First-principles data

## Mo3ReS8 (Pm), +1.6% biaxial strain in the (001) plane
DFT-LDA results
density of states within about 0.4 eV of the Fermi level: 0.265 states/eV per atom

## SnGeO4 (Cmmm), +1% biaxial strain in the (001) plane
DFT (PBEsol) results
longest distance from O to its first shell of neighbours: 2.104 Å
strain normal to the (001) plane: -0.674 %

## Pb2Si3Ge5 (I-4m2)
PET-MAD-S 1.6 (machine-learned potential) results
lowest optical phonon at the zone centre (negative if imaginary): 34.57 cm⁻¹

## LiTaO3 (lithium tantalate) (Pnma)
DFT (PBE) results
energy relative to the R3c structure: 108.7 meV/atom

## rutile iron(II) fluoride (P42/mnm)
r2SCAN+rVV10 results
computed smallest direct gap: 1.261 eV

## Cd2I3Cl (R-3m)
PET-OMAD-S+D3(BJ) (machine-learned potential) results
volume: 30.7 Å³ per atom

## Al7PAs6 (Imm2)
DFT (PBE) results
longest distance from As to its first shell of neighbours: 2.487 Å

## wurtzite AlN (P63mc), +2% uniaxial strain along [0001], other dimensions held
DFT (PBEsol) results
mean electron mass: 0.29 electron masses

## LiAg2Sn (P42/mmc)
DFT-LDA results
remark: doubtful: it includes the strain energy of another functional's geometry
energy relative to the Fm-3m order: 96.63 meV/atom

## CsRbFCl (P4mm), +1.5% uniaxial strain along [110]
vdW-DF-cx results
volume: 33.9 Å³ per atom

## C (carbon), 2D form, +2.4% biaxial strain in its plane
DFT (PBE) results
remark: doubtful
work function: 4.44 eV

## Lu12FeNi2Ga2 (I4/mmm)
DFT (PBE) results
net moment: 0.00 μB per atom

## KNbO3 (potassium niobate) (Amm2), +2% biaxial strain in the (100) plane
GW (G₀W₀@LDA) results
computed smallest direct gap: 4.804 eV

## Pt2Pd2GeSi3 (Pm), -4.5% biaxial strain in the (001) plane
DFT (PBEsol) results
density of states within about 0.2 eV of the Fermi level: 0.301 states/eV per atom

## TiO2 (P42/nmc), at 6 GPa
Buckingham (force field) results
enthalpy relative to the fluorite structure: -18.21 meV/atom

## ReVS4 (P-3m1)
PBE+D3(BJ) results
density: 6.164 g/cm³
mean distance to the nearest neighbour: 2.362 Å
lattice constant a: 3.135 Å
lattice constant c: 23.13 Å
mean distance from the Re site to its 6 nearest neighbours: 2.395 Å

## TiCo (P-6m2)
revTPSS results
remark: doubtful: it includes the strain energy of another functional's geometry
energy of formation: 0.03 eV per atom
observed: TiCo (Pm-3m): formation enthalpy = -82.6 kJ/mol, or -0.428 eV/atom (298 K, direct synthesis calorimetry)

## hexagonal tungsten carbide, -3% biaxial strain in the (0001) plane
PET-OMat-S (machine-learned potential) results
remark: without LO-TO splitting
top optical phonon: 643 cm⁻¹

## K4ZnBiAs (R3m)
DFT (PBE) results
density: 2.869 g/cm³
mean distance to the nearest neighbour: 3.051 Å
lattice constant a: 5.973 Å
lattice constant c: 28.41 Å
mean distance from the Bi site to its first shell of neighbours: 2.594 Å

## ScSn2NbO6 (P4/mmm)
HSE06 hybrid DFT results
computed band gap: 1.92 eV

## Ga3AlPAs3 (Amm2), +1.6% uniaxial strain along [010], other dimensions held
DFT (PBE) results
mean electron mass: 0.05 electron masses

## VS2 (vanadium disulfide), 2D form, -3% uniaxial strain in its plane, at right angles to a shortest lattice vector
DFT (PBEsol) results
net moment: 0.27 μB per atom

## cubic perovskite rubidium lead iodide
DFT-LDA results
mean electron mass: 0.12 electron masses

## WMoS4 (Pmn21)
r2SCAN meta-GGA results
density of states within about 0.4 eV of the Fermi level: 0.281 states/eV per atom

## CsAgO (I4/mmm), started as I4/mmm
HSE06@PBE results
computed band gap: 2.90 eV

## Al7N2P3As2 (Cm)
DFT (PBEsol) results
energy of formation: -0.60 eV per atom

## Hf4CN3 (Pm-3m), -0.5% biaxial strain in the (001) plane
PET-MAD-S 1.6 (machine-learned potential) results
energy relative to the unstrained cell: 1.185 meV/atom
mean in-plane stress, positive in tension: -3.245 GPa

## As2O5 (Fdd2), -2.4% biaxial strain in the (100) plane
HSE06@PBE results
computed band gap: 4.05 eV

## Ru3PtNi8 (C2/m)
DFT (PBEsol) results
energy of formation: 0.14 eV per atom

## Ge3C (P63mc)
MS2 results
density of states within about 0.2 eV of the Fermi level: 0.139 states/eV per atom

## ScInGa2N4 (Pm), +4.5% uniaxial strain along [100]
DFT (PBE) results
lowest optical phonon at the zone centre (negative if imaginary): 99.87 cm⁻¹

## HfN (hafnium nitride) (F-43m), +2.4% biaxial strain in the (001) plane
LAK results
density of states within about 0.2 eV of the Fermi level: 0.307 states/eV per atom
mean Fermi velocity: 7.770 10⁵ m/s
energy relative to the unstrained cell: 17.07 meV/atom
mean in-plane stress, positive in tension: 7.652 GPa